Calculated properties

BaBOF₃ in P2₁ by DFT-PBE → volume 15.6 Å³/atom [experiment: BaBOF3 (Pnma): volume 14.17 Å³/atom (diffraction)]
MnLi₃F₅ in P2₁ by DFT-PBE → volume 11.9 Å³/atom
LaCoRuAs2 in Cccm by DFT-r2SCAN → volume 18.3 Å³/atom
MgLiP₇ in P2₁3 by r2SCANh → volume 21.3 Å³/atom
GaLiI₃ in P2₁/m by DFT-r2SCAN → volume 35.3 Å³/atom [experiment: volume 34.32 Å³/atom (diffraction)]
Ir₅Co in P4/nmm by DFT-r2SCAN → volume 13.8 Å³/atom
lithium hexafluorophosphate (LiPF₆) in P3̄1c by DFT-r2SCAN → volume 10.2 Å³/atom
KRh2P2 in I4/mmm by DFT-r2SCAN → volume 20.0 Å³/atom [experiment: volume 19.59 Å³/atom (diffraction)]
TiRuF6 in R-3 by r2SCAN+rVV10 → volume 12.3 Å³/atom
scheelite-type lead(II) tungstate in I4₁/a by DFT-PBE → volume 15.7 Å³/atom [experiment: volume 15.28 Å³/atom (diffraction)]
barium calcium carbonate (BaCa(CO₃)₂) in R3̄c by PBE0 → volume 14.3 Å³/atom [experiment: BaCa(CO3)2 (P21): volume 13.45 Å³/atom (diffraction)]
MgNiO₄H₂ in Pm, non-spin-polarized by DFT-r2SCAN → volume 7.5 Å³/atom
Fe₄BN₅ in I4̄ by DFT-r2SCAN → volume 9.7 Å³/atom
Co₂USi₂ in I4/mmm, non-spin-polarized by DFT-r2SCAN → volume 14.0 Å³/atom
Mn4Ni4H in I4/mmm by DFT-r2SCAN → volume 11.3 Å³/atom
RhNi₃Y₂ in R3̄m by DFT-r2SCAN → volume 15.7 Å³/atom
Nb₂PdSe₆ in C2/m by r2SCAN+rVV10 → volume 22.2 Å³/atom
BiZnRb in P6₃/mmc by DFT-r2SCAN → volume 36.2 Å³/atom
Co₂KO₄ in C2/m by DFT-r2SCAN → volume 12.1 Å³/atom
Co₁₁Pr₃B₄ in P6/mmm by DFT-PBE → volume 12.4 Å³/atom [experiment: volume 12.41 Å³/atom (diffraction)]
AgTl₂AsS₄ in C2/c by r2SCAN+rVV10 → volume 25.8 Å³/atom
gallium antimonate (GaSbO₄) in Cmmm by DFT-r2SCAN → volume 10.8 Å³/atom
IrCaGe in Pnma by DFT-r2SCAN → volume 18.8 Å³/atom
CrRbO₂ in R3̄m by DFT-r2SCAN → volume 13.0 Å³/atom